monoclinic InGa3N4 (space group Cm), (100) plane strained biaxially by -1.5% by GFN1-xTB (tight binding) → volume 14 Å³/atom
trigonal VS2 (space group P-3m1) by PBE+D3(BJ) → average DOS within approximately ±0.2 eV of the Fermi level 0.681 states/eV per atom, Fermi velocity averaged over the Fermi surface 3.418 10⁵ m/s, free-carrier plasma energy averaged over all directions 3.929 eV, bare in-plane plasma frequency ω_p,ab 4.413 eV, Drude ħω_p (c-axis component) 2.715 eV, product of resistivity and electron mean free path, averaged over directions 12.19 10⁻¹⁶ Ω m²
WMoS2Te2 (space group P-6m2), at 6 GPa by PBE+D3(BJ) → volume 19 Å³/atom
hexagonal TaHfC2 (space group P63mc) by DFT-PBE → calculated density 10.84 g cm⁻³, nearest-neighbor distance averaged over all atoms 2.068 Å, a-axis lattice constant 3.644 Å, lattice parameter c 10.22 Å, ⟨d_NN⟩ (Hf site, 4-fold coordination) 2.201 Å [measured: Ta0.5Hf0.5C (alloy, rock salt, Fm-3m): density 13.6 g/cm³ (X-ray diffraction)]
cubic RuCu2 (space group Fm-3m) by WC → volume 15 Å³/atom
Ga2TeSe (space group R3m) by GW (G0W0 from PBE) → computed electronic band gap 0.8 eV [measured: GaTe0.5Se0.5 (alloy, monoclinic, C2/m): band gap 1.8 eV (nanostructure, photoluminescence)]
Co3RuSiGe (space group Pm) by revPBE (remark: doubtful: it includes the strain energy of another functional's geometry) → E_form -0.2 eV per atom
monoclinic Pt2Al9 (space group P21/c), (001) plane strained biaxially by +2.25% by DFT-PBEsol → volume 17 Å³/atom
trigonal Co2AuIn2 (space group P3m1) by PET-OMat-S (machine-learned potential) → C44 34.35 GPa
Ta2VO6 (space group P42/mnm), spins ferromagnetic by BLYP → largest on-site spin moment 1.829 μ_B
orthorhombic SiGe7 (space group Pmm2) by DFT-PBE → volume 23 Å³/atom
tetragonal Li2BaTa2O7 (space group I4/mmm), +1.5% [110] uniaxial strain, lateral dimensions fixed by PBE0@PBE → computed electronic band gap 4.7 eV